Computed values

MoCuGeP₃ (P3m1, trigonal)
functional: r2SCAN+rVV10
shear elastic modulus: 59 GPa
elastic modulus (E): 152 GPa

strontium dioxide (Immm, orthorhombic)
functional: the RPA on two polymorphs
random-phase approximation (RPA) correction to the energy with respect to the initial structure: 0.0 meV per atom
energy with respect to the starting phase in the random-phase approximation: 0.0 meV per atom

hafnium(IV) oxide (P2₁/m, monoclinic)
functional: r²SCAN
theoretical density: 10.06 g cm⁻³
energy of cohesion: 7.79 eV per atom
experiment: HfO2 (phase not stated): density 10.2 g/cm³, cohesive energy 7.815 eV per atom (heats of formation)

TaNb2Te5 (C2/m)
functional: rev-vdW-DF2
average volume per atom: 26 Å^3/atom

La₃Mg₄Sb₅O₂₁ (P1, triclinic), (010) surface plane
functional: r2SCAN+U
specific surface energy: 1.3 J m-2

ZnPtO₂ (P4₂/mmc, tetragonal)
functional: r²SCAN
net magnetization: 0.0 μB per atom

NiAuO2(NO3) (P21/c)
functional: r2SCAN+rVV10
computed band gap: 0.8 eV

KVTe₂ (Cmcm, orthorhombic)
functional: r²SCAN
average volume per atom: 30 Å^3/atom

CaC2-type barium dicarbide, (001) surface plane
functional: r²SCAN
specific surface energy: 0.4 J m-2

Y₂NbO₅ (P1̄, triclinic)
functional: r²SCAN
computed band gap: 1.1 eV

Ca₄Cu₃S₅ (P6₃/mmc, hexagonal)
functional: r²SCAN
net magnetization: 0.0 μB per atom

AgAlTi₂O₆ (Pnma, orthorhombic)
functional: r²SCAN
net magnetization: 0.0 μB per atom

MnIrSi (Pnma, orthorhombic), (111) surface plane
functional: r²SCAN
work function Φ: 4.5 eV

Cu₂Mg₃O₅ (C2/m, monoclinic), start: r²SCAN
functional: DFT (r2SCAN)
band gap of the r2SCAN starting point for G0W0: 1.44 eV

TiFeCoSi (F-43m)
functional: r²SCAN
largest site-resolved magnetic moment: 1.18 μ_B
magnetization: 0.00 T
absolute value of the spin polarization at EF: 0.00 %
energy advantage of parallel spin alignment over the best alternative arrangement: -32 meV per magnetic atom
experiment: saturation moment per atom 0.3108 μB (magnetometry)

Fe₂Ga₂Ge₃ (P4̄m2, tetragonal)
functional: r²SCAN
average volume per atom: 18 Å^3/atom